Computed values

Q: What does r2SCAN+D3(BJ) give for Na substituting for Ni ($\mathrm{Na_{Ni}}$) in O1-NiO$_2$ [P$\bar{3}$m1, trigonal] (1 out of 9) (remark: doubtful)?
A: The lattice constant c is 4.065 Å.

Q: What does DFT-PBEsol give for Se substituting for Cu ($\mathrm{Se_{Cu}}$) in copper mercury tin sulfide Cu$_2$HgSnS$_4$ [I$\bar{4}$2m, tetragonal] (1 out of 8)?
A: The lattice constant c is 11.20 Å, the mean distance from the doped site to its 4 nearest neighbours is 2.616 Å and the change in volume per atom is 0.681 %.

Q: What does DFT (r2SCAN) give for Bi substituting for Ti ($\mathrm{Bi_{Ti}}$) (7-fold site) in titanium selenide Ti$_5$Se$_4$ [I4/m, tetragonal] (10% Bi substitution)?
A: The lattice constant c is 3.594 Å, the mean distance from the doped site to its 7 nearest neighbours is 2.906 Å and the change in volume per atom is 6.633 %.

Task: estimate the DFT-PBEsol result for SnSi$_4$Ge$_4$C [P1, triclinic].
Answer: lattice constant c 10.19 Å, density 4.480 g/cm³, mean distance to the nearest neighbour 2.233 Å and mean distance from Sn to its nearest neighbour 2.226 Å

Task: estimate the hybrid DFT (HSE06) result for Be substituting for Si ($\mathrm{Be_{Si}}$) in low quartz (SiO$_2$) (1 out of 9).
Answer: lattice constant c 5.375 Å, mean distance from the doped site to its 4 nearest neighbours 1.584 Å and change in volume per atom 2.569 %

Task: estimate the hybrid DFT (HSE06) result for Te substituting for Sn ($\mathrm{Te_{Sn}}$) in Sn$_6$SiO$_8$ [I$\bar{4}$m2, tetragonal] (1 out of 12).
Answer: lattice constant c 9.554 Å, mean distance from the doped site to its 2 nearest neighbours 1.984 Å and change in volume per atom -0.990 %

Task: estimate the DFT (r2SCAN) result for the Hf-Ti-Pd compound HfTiPd [P4/mmm, tetragonal] (remark: doubtful: two programs disagree under PBEsol).
Answer: lattice constant c 10.47 Å

Q: What does DFT (r2SCAN) give for Tl$_2$O$_6$BrCl [R3m, rhombohedral] (remark: doubtful)?
A: The lattice constant c is 16.33 Å.

Task: estimate the DFT (r2SCAN) result for Pt substituting for Pd ($\mathrm{Pt_{Pd}}$) (next to 4 Au, 4 In and 3 Pd) in Pd-Au-In-Sn compound Pd$_3$Au$_2$In$_2$Sn [R3m, rhombohedral] (16.7% Pt substitution) (remark: doubtful: differences from other cells or methods may come from unequal k-meshes, smearings or other settings).
Answer: lattice constant c 27.30 Å and change in volume per atom 0.315 %

Q: What does DFT (r2SCAN) give for the Pd-Au-In compound Pd$_3$Au$_2$In$_3$ [P6$_3$/mcm, hexagonal] (remark: doubtful: two programs disagree under PBEsol)?
A: The lattice constant c is 5.497 Å.

Q: What does hybrid DFT (HSE06) give for Cs substituting for K ($\mathrm{Cs_{K}}$) in KH$_4$F$_5$ [I4$_1$/a, tetragonal] (1 out of 4) (remark: doubtful: two programs disagree under PBEsol)?
A: The lattice constant c is 13.60 Å.

Task: estimate the r2SCAN+D3(BJ) result for Pt at a substitutional site ($\mathrm{Pt_{S}}$) (site 1 of 2) in S [P3$_2$, trigonal] (1 out of 27).
Answer: lattice constant c 4.344 Å, mean distance from the doped site to its 2 nearest neighbours 2.311 Å and change in volume per atom -2.448 %

Task: estimate the hybrid DFT (HSE06) result for F substituting for O ($\mathrm{F_{O}}$) in cesium rhodium oxide Cs$_4$RhO$_4$ [I4/m, tetragonal] (1 out of 16) (remark: not the ground state).
Answer: lattice constant c 5.894 Å, mean distance from the doped site to its nearest neighbour 2.742 Å and change in volume per atom 2.698 %

Q: What does r2SCAN+D3(BJ) give for Bi substituting for Te ($\mathrm{Bi_{Te}}$) (site 7 of 8) in Sb$_6$SeTe$_8$ [P3m1, trigonal] (1 out of 32) (remark: doubtful: two programs disagree under rVV10)?
A: The lattice constant c is 30.67 Å.

Task: estimate the DFT (r2SCAN) result for Nb substituting for In (site 2 of 2) in Ti2In5 [P4/mbm] (10% Nb).
Answer: lattice constant c 2.963 Å, mean distance from the doped site to its 10 nearest neighbours 2.953 Å and change in volume per atom -0.980 %

Q: What does DFT-PBEsol give for Hg$_4$Si$_3$GeS$_4$ [Cm, monoclinic] (remark: doubtful)?
A: The lattice constant c is 7.322 Å.

Q: What does DFT (r2SCAN) give for SrPdSi3 [I4mm] (remark: doubtful: the k-mesh, or the interpolation on it, may be too coarse)?
A: The lattice constant c is 10.06 Å.
Experiment gives it c = 10.029 Å (X-ray powder diffraction).

Q: What does DFT (r2SCAN) give for Pb2SnSTe2 [P3m1] (remark: doubtful: the cell may not be fully relaxed)?
A: The lattice constant c is 10.90 Å.

Task: estimate the DFT (r2SCAN) result for In substituting for Pb ($\mathrm{In_{Pb}}$) (site 1 of 2) in lead oxide Pb$_3$O$_4$ [Pbam, orthorhombic] (1 out of 12).
Answer: lattice constant c 3.443 Å, mean distance from the doped site to its 6 nearest neighbours 2.209 Å and change in volume per atom -2.528 %

Task: estimate the DFT (r2SCAN) result for Cu at a substitutional site ($\mathrm{Cu_{Te}}$) in Te [P3$_1$21, trigonal] (1 out of 27).
Answer: lattice constant c 5.778 Å, mean distance from the doped site to its 2 nearest neighbours 2.655 Å and change in volume per atom -3.996 %

Task: estimate the DFT (r2SCAN) result for Zn substituting for Cu ($\mathrm{Zn_{Cu}}$) in delafossite FeCuO$_2$ (25% Zn substitution) (remark: doubtful: two programs disagree under PBEsol).
Answer: lattice constant c 17.32 Å and change in volume per atom 0.704 %

Q: What does r2SCAN+rVV10 give for the tin lead oxide SnPbO$_3$ [R$\bar{3}$, rhombohedral] (remark: doubtful)?
A: The lattice constant c is 19.23 Å.

Task: estimate the DFT-PBEsol result for P substituting for C ($\mathrm{P_{C}}$) in trigonal silver fulminate (AgNCO) [R$\bar{3}$, rhombohedral] (1 out of 6).
Answer: lattice constant c 5.740 Å, mean distance from the doped site to its nearest neighbour 1.564 Å and change in volume per atom 7.100 %

Task: estimate the hybrid DFT (HSE06) result for Ge substituting for Te ($\mathrm{Ge_{Te}}$) in chalcopyrite GaAgTe$_2$ (1 out of 16).
Answer: lattice constant c 12.03 Å, mean distance from the doped site to its 4 nearest neighbours 2.517 Å and change in volume per atom -1.892 %

Q: What does DFT (r2SCAN) give for Pb substituting for Ag in ScAg4 [I4/m] (25% Pb)?
A: The lattice constant c is 4.900 Å, the mean distance from the doped site to its 12 nearest neighbours is 3.132 Å and the change in volume per atom is 13.24 %.

Task: estimate the DFT (r2SCAN) result for Sn substituting for Ge ($\mathrm{Sn_{Ge}}$) (6-fold site) in lanthanum osmium germanide LaOsGe$_3$ [I4mm, tetragonal] (16.7% Sn substitution).
Answer: lattice constant c 10.38 Å, mean distance from the doped site to its 2 nearest neighbours 2.617 Å and change in volume per atom 4.481 %

Task: estimate the DFT-PBEsol result for the barium cerium iodide BaCeI$_4$ [C2/c, monoclinic] (remark: doubtful).
Answer: lattice constant c 7.299 Å
As measured, it has c = 7.352 Å (single crystal, single-crystal X-ray diffraction, on the paper's own axes).

Task: estimate the DFT (r2SCAN) result for Si substituting for O ($\mathrm{Si_{O}}$) (site 1 of 2) in trirutile VTa$_2$O$_6$ (1 out of 24) (remark: not the ground state).
Answer: lattice constant c 9.151 Å, mean distance from the doped site to its 3 nearest neighbours 2.170 Å and change in volume per atom 1.415 %

Task: estimate the DFT (r2SCAN) result for Tl substituting for In ($\mathrm{Tl_{In}}$) in silver indium selenide AgInSe$_2$ [R$\bar{3}$m, rhombohedral] (1 out of 7) (remark: doubtful).
Answer: lattice constant c 19.77 Å

Task: estimate the DFT (r2SCAN) result for Au substituting for Pt ($\mathrm{Au_{Pt}}$) (site 1 of 3) in strontium hafnium platinum germanide Sr$_2$HfPt$_4$Ge$_3$ [C222, orthorhombic] (1 out of 12) (remark: doubtful: two programs disagree under PBEsol).
Answer: lattice constant c 10.86 Å

Q: What does DFT-PBEsol give for the Y-Ni-In-Al compound YNi$_4$InAl$_2$ [C2/m, monoclinic]?
A: The lattice constant c is 8.827 Å, the density is 6.698 g/cm³, the mean distance to the nearest neighbour is 2.484 Å and the mean distance from In to its 8 nearest neighbours is 2.667 Å.

Q: What does DFT (r2SCAN) give for Ba substituting for Sr in SrTiVO5 [C2/c] (1 in 4)?
A: The lattice constant c is 7.222 Å.